Simulation summary

| formula | symmetry | system | theory | remark | result | measured |
|---|---|---|---|---|---|---|
| K1 Li1 S1 | P6<sub>3</sub>/mmc | bromine dopant on a sulfur site (Br<sub>S</sub>), 1 of 8 replaced | HSE | doubtful: the moment doesn't fit the electron count, so bands are partly filled on this k-mesh | calculated largest gap near E<sub>F</sub> 2.966 eV; calculated highest occupied to lowest unoccupied eigenvalue gap 0.000 eV; cell spin magnetic moment 0.750 μ_B; maximum site-projected spin moment 0.008 μ_B | - |
| Ba1 In9 Rh2 | P6/mmm | palladium dopant on a rhodium site (Pd<sub>Rh</sub>), 1 of 4 replaced | MACE-MPA-0 (machine-learned potential) | - | substitution energy E<sub>sub</sub> 0.04 eV | - |
| YTaO4 | Pmn21 | - | r²SCAN | - | calculated smallest valence-to-conduction band gap at the same k-point 3.681 eV | YTaO4 (C2/c): band gap 5.0 eV (transmittance) |
| Ir1 Ti3(110) | Fm-3m | 4.4-Å-thick slab | HSE | - | E<sub>vac</sub> − E<sub>F</sub> 4.26 eV | - |
| lacunar spinel Mo<sub>4</sub>AlS<sub>8</sub> | F-43m | - | LDA | - | mean density of states in a window of roughly ±0.4 eV centred on E<sub>F</sub> 0.526 states/eV per atom; maximum site-projected spin moment 0.001 μ_B | - |
| FeSi-type PdAl | - | nickel dopant on a palladium site (Ni<sub>Pd</sub>), 1 of 16 replaced | AM05 | - | mean density of states in a window of roughly ±0.4 eV centred on E<sub>F</sub> 0.282 states/eV per atom | - |
| Ni1 Pt2 Ta1(100) | Pmmn | 4.4-Å-thick slab | r²SCAN | - | average nearest-neighbour interatomic distance 2.543 Å; vertical distance between the film's topmost and bottommost nuclei 2.345 Å; min. internuclear distance 2.506 Å | - |
| Co2AgCu | P3m1 | - | EAM (force field) | - | bulk modulus B 141 GPa | - |
| TaNi | P4/nmm | - | optB86b-vdW | doubtful: it includes the strain energy of another functional's geometry | ΔE<sub>f</sub> -0.26 eV atom⁻¹ | - |
| TiMnRhCo | F-43m | (110) surface, 8.4 Å film | r²SCAN | doubtful | E<sub>vac</sub> − E<sub>F</sub> 4.47 eV | - |
| Cu2 Si2 U1 | I4/mmm | strontium dopant on a uranium site (Sr<sub>U</sub>), 1 of 5 replaced | GGA-PBEsol | - | a 3.956 Å; unit cell dimension c 9.837 Å; ⟨d<sub>NN</sub>⟩ (dopant site, 16-fold coordination) 3.108 Å; relative change in volume per atom 1.911 % | - |
| Cr3 N1(11-20) | P6<sub>3</sub>22 | 4.6-Å-thick slab | PBEsol+DMFT | - | largest screened d-shell local moment in the paramagnetic phase 1.829 μ_B; highest instantaneous on-site magnetic moment of the d electrons 2.767 μ_B | - |
| ordered CaZnSi<sub>0.5</sub>Ge<sub>0.5</sub> | P-6m2 | neutral germanium vacancy defect (Vac<sub>Ge</sub>), 24-atom simulation cell | LDA | - | mean density of states in a window of roughly ±0.4 eV centred on E<sub>F</sub> 0.373 states/eV per atom | - |
| Ca4PAsBr2 | P2/m | neutral Ca vacancy (next to 1 As, 3 Br and 2 P), 32-atom cell | r²SCAN | - | mean radial displacement of the defect's first coordination shell (positive outward) 0.080 Å; largest atomic shift in the host crystal 0.184 Å | - |
| Cu1 Sb1 Sn1 | F-43m | zinc dopant on a copper site (Zn<sub>Cu</sub>), 1 of 8 replaced | r²SCAN | doubtful | substitution energy E<sub>sub</sub> 0.39 eV | - |
| As3 S4 Sc8 Se1 | R-3m | iodine dopant on a sulfur site (I<sub>S</sub>) (site 1 of 2), 1 of 8 replaced | r²SCAN+SOC | - | substitution energy E<sub>sub</sub> 3.58 eV | - |